First-principles data

| Crystal | Space group | System | Method | Remark | Result | measured |
|---|---|---|---|---|---|---|
| TiZr₂HfSi₈ | Amm2, no. 38 | - | MACE-MPA-0 (machine-learned potential) | without LO-TO splitting | maximum zone-center phonon frequency (no LO-TO splitting) 418 cm-1 | - |
| beta-Si₃N₄ | P6₃/m, no. 176 | started as P63/m | LAK | - | calculated energy gap 5.38 eV | Si3N4 (amorphous): band gap = 5.0 eV (298 K) |
| FeY₂SrO₅ | P4/mbm, no. 127 | - | PBE+U | - | average volume per atom 13.6 A^3/atom | - |
| In₃GaSc₂N₆ | Cm, no. 8 | -1% biaxial strain in the (100) plane | DFT (PBEsol) | - | elastic strain energy 2.447 meV atom⁻¹; mean biaxial stress (tension positive) -3.332 GPa | - |
| Ir₃Pt₂CoFe₂ | Pmm2, no. 25 | - | DFT (PBEsol) | - | lattice parameter a 3.708 angstrom; lattice parameter b 3.798 angstrom; c 7.523 angstrom; ρ_calc 17.82 g/cm³; average distance from each atom to its closest neighbor 2.607 angstrom; minimum first-shell coordination distance d_min of Fe 2.575 angstrom | - |
| Ag3Cu2In | P-6m2 | - | PET-OMat-S (machine-learned potential) | - | ΔH_f 0.13 eV atom⁻¹ | - |
| BiPTa₂O₄S₄ | - | free-standing 2D crystal | WC | doubtful | IP 6.29 eV | - |
| Sc2Te3 | - | sheet, -1% uniaxial strain along a shortest lattice vector | PET-MAD-S 1.6 (machine-learned potential) | - | lowest optical-branch frequency at the BZ center (negative for an imaginary mode) 46.89 cm-1 | - |
| MnK₆O₄ | P6₃mc, no. 186 | - | PET-OMat-S (machine-learned potential) | - | average volume per atom 19.9 A^3/atom | - |
| BN | Fmm2 | -3.6% biaxial strain in the (010) plane | optB88-vdW | without LO-TO splitting | maximum zone-center phonon frequency (no LO-TO splitting) 1568 cm-1 | unstrained BN (hexagonal, AA' stacking, P63/mmc): highest zone-centre phonon = 1367 cm⁻¹ (infrared spectroscopy) |
| In3GaN4 | Pm | -1.5% biaxial strain in the (001) plane | r2SCAN meta-GGA | - | calculated energy gap 0.25 eV | - |
| NiSn₂B₂O₆ | P2₁/c, no. 14 | - | r2SCAN meta-GGA | - | calculated k-mesh bandgap (can be wider than the actual bandgap, values under 0.1 eV given as 0) 0.77 eV | - |
| MnFe2CoNi8 | Pmmm | - | MACE-MPA-0 (machine-learned potential) | - | average volume per atom 11.3 A^3/atom | - |
| B2 FeRh | Pm-3m | -4.5% biaxial strain in the (001) plane | PET-OMat-S (machine-learned potential) | - | lowest optical-branch frequency at the BZ center (negative for an imaginary mode) 186.3 cm-1 | - |
| MnTiCaSrO₆ | Pmmm, no. 47 | +1.5% biaxial strain in the (001) plane | DFT (PBEsol) | - | lattice parameter a 3.882 angstrom; lattice parameter b 5.441 angstrom; c 5.322 angstrom; ρ_calc 4.823 g/cm³; average distance from each atom to its closest neighbor 2.049 angstrom; minimum first-shell coordination distance d_min of Ti 1.936 angstrom | - |
| AlCuTe₂ | - | free-standing 2D crystal, +1.5% uniaxial strain in its plane, at right angles to a shortest lattice vector | DFT (PBEsol) | - | conduction-band effective mass 0.20 m_e | - |
| GaN | - | - | SevenNet-0 (machine-learned potential) | - | average volume per atom 11.7 A^3/atom | volume = 11.52 Å³/atom (diffraction) |
| RuTiBa₂O₆ | Amm2, no. 38 | - | WC | doubtful | total magnetic moment per atom 0.06 μ_B/atom | - |
| NbTaTl₂O₆ | P4/mmm, no. 123 | - | DFT (PBE) | doubtful: the gap is so narrow that the bands may be crossed or inverted | calculated minimum direct band gap 0.090 eV | - |
| GaAlSb2 | Cm | -1.6% uniaxial strain along [001] | DFT-LDA | - | elastic strain energy 1.585 meV atom⁻¹; uniaxial stress (tension positive) -1.082 GPa | - |
| Si₂N₂O | Cmc2₁, no. 36 | - | PBEsol+D3(BJ) | - | m_h* (harmonic average over directions) 2.772 m_e | - |
| Zn₄CdMg₃O₈ | Pm, no. 6 | +1.5% shear strain between [001] and [010] | r2SCAN+D3(BJ) | - | conduction-band effective mass 0.25 m_e | - |
| Pb₅CdO₆ | - | free-standing 2D crystal, +1% uniaxial strain in its plane, at right angles to a shortest lattice vector | PW91 | - | calculated energy gap 2.28 eV | - |
| TiTaSi4 | F222 | - | LDA (VWN) | - | mean density of states in a window of roughly ±0.2 eV centred on E_F 0.255 states/eV per atom | - |